Calculated properties

compound; space group; system; theory; remark; result; observed
(100) CaCu₂As₂ surface; P4/nmm; 8.2 Å thin film; LDA; doubtful: it includes the strain energy of another functional's geometry; γ_surf 1.0 J m⁻²; -
GdBiO₃; Cm; -; HSE06; -; calculated E_g 4.1 eV; GdBiO3 (fluorite-type cubic, Fm-3m): band gap = 2.25 eV (powder, UV-Vis diffuse reflectance)
FeCN₂ (iron carbodiimide); P6₃/mmc; (112̄0) surface plane, 4.6 Å thin film; HSE06; not the ground state; net magnetization 1.0 μ_B/atom; -
(112̄0) KMg₂Cd₂As₃ surface; R3̄m; 4.4 Å thin film; SOGGA; doubtful: it includes the strain energy of another functional's geometry; γ_surf 0.5 J m⁻²; -
(112̄0) Sc₄Cu₂ZnAl surface; R3̄m; 4.6 Å thin film; r2SCAN+rVV10; -; DOS within ~0.2 eV of E_F 0.968 states/eV per atom; -
FeAl3Si2; Pbcn; Zn substituting for Fe, 25% Zn; WC; -; DOS within ~0.4 eV of E_F 0.296 states/eV per atom; -
(101̄0) SrIrZn₂ surface; P6₃/mmc; 3.7 Å thin film; PBEsol; doubtful; DOS within ~0.2 eV of E_F 0.322 states/eV per atom; -
Cs4TeHI; I4mm; (100) surface, 14.1 Å film; PBEsol; -; γ_surf 0.2 J m⁻²; -
ThCdNAs; R3̄m; C_N, 1 in every 8 substituted; r2SCAN; -; "unit-cell parameter a 4.190 Å; c-axis length 33.34 Å; ⟨d_NN⟩ (dopant site, 4-fold coordination) 2.447 Å; lattice volume change on a per-atom basis 0.894 %"; -
(010) BaSrMgAs₂ surface; Cmc2₁; 17.3 Å thin film; HISS+SOC; -; VBM depth below vacuum 3.1 eV; -
Hf₂TiSiC₄; P3m1; In_Ti, 1 in every 4 substituted; TM; -; "calculated widest band gap in the vicinity of the Fermi level 0.813 eV; calculated E_gap (HOMO-LUMO) 0.000 eV"; -
VMo; -; (001) film, about 12 Å thick ({100} on the underlying cubic axes); HSE06; -; DOS within ~0.2 eV of E_F 0.996 states/eV per atom; -
La₆Ag₅Al; -; (010)-cut slab, ~8 Å thick ({110} of the parent cubic lattice), outermost Ag replaced by Zn; HSE12s; -; WF 3.1 eV; -
ScCoAl₅; P4/mmm; neutral V_Al (12-fold site), 28-atom supercell, referenced to the pure elements; rMS-RPBEl; -; defect formation energy 1.9 eV; -
Hf₄Zr₃Ti; Pmn2₁; Na_Zr (site 1 of 2), 1 in every 12 substituted; r2SCAN+SOC; doubtful: it includes the strain energy of another functional's geometry; energy of substitution 2.0 eV; -
(100) GeSiC₂ surface; Ama2; 13.2 Å thin film; rMS-RPBEl; doubtful: it includes the strain energy of another functional's geometry; γ_surf -0.3 J m⁻²; -
MgZnGa4Se6Te2; C2; -; HSE06; -; "Mg–neighbour distance averaged over the 4 closest atoms 2.635 Å; Zn–neighbour distance averaged over the 4 closest atoms 2.535 Å"; -
(100) B11 TiAu surface; -; 9.9 Å thin film; LDA; doubtful: it includes the strain energy of another functional's geometry; γ_surf 2.2 J m⁻²; -
RhIr₂Te₆; C2/m; -; r2SCAN; -; DOS within ~0.2 eV of E_F 0.234 states/eV per atom; -
Sr₄TiCoO₈; Cmmm; neutral Oᵢ, 28-atom supercell, referenced to the pure elements; PBEsol; -; defect formation energy 0.7 eV; -
SrNbO3; I4/mcm; neutral O vacancy (4-fold site), 40-atom cell, from the pure elements; HSE06; doubtful: it includes the strain energy of another functional's geometry; defect formation energy 6.1 eV; -
(100) SrMg₂PtGe surface; I4mm; 8.8 Å thin film; r2SCAN+SOC; doubtful: it includes the strain energy of another functional's geometry; γ_surf 1.1 J m⁻²; -
Ta3Mo; P21/m; (100) surface, 10.6 Å film; rev-vdW-DF2; -; WF 4.3 eV; -
LaRhSn2; Cmcm; (100) surface, 11.3 Å film; BEEF-vdW; -; WF 3.9 eV; -
HfZrCGe; P6̄m2; neutral V_Ge (next to 6 Zr), cell size N_atoms = 32; HSE03; -; DOS within ~0.4 eV of E_F 0.367 states/eV per atom; -
(001) Zr₂ZnN surface; Cmcm; 6.6 Å thin film; PBEsol; -; DOS within ~0.2 eV of E_F 0.652 states/eV per atom; -
(110) Cs₂ScAgF₆ surface; Fm3̄m; 9.5 Å thin film; HSE06; -; electron affinity (EA) 2.8 eV; -
CaCo₂As₂; P4/nmm; -; optPBE-vdW; -; "DOS within ~0.2 eV of E_F 0.611 states/eV per atom; spin polarization ratio near the Fermi energy 10.78 %; largest local spin magnetic moment μ_spin 0.506 μB"; CaCo2As2 (I4/mmm): ordered moment = 0.37 μB (for Co, 10 K, saturation magnetisation)
RhCuSe₄; P2/m; -; PBEsol; -; Debye temperature (elastic) 264.4 K; -
Cd3HgS2Se2; R3m; (11-20) surface, 4.2 Å film; r2SCAN; -; electron affinity (EA) 3.9 eV; -
ZrS₂I₂; P1̄; 2D sheet, 3-layer-thick film; r2SCAN+D3(BJ); -; calculated smallest direct gap 1.545 eV; -
Ca2PbBr6; P-31m; (10-10) surface, 6.3 Å film; PBEsol; -; γ_surf 0.4 J m⁻²; -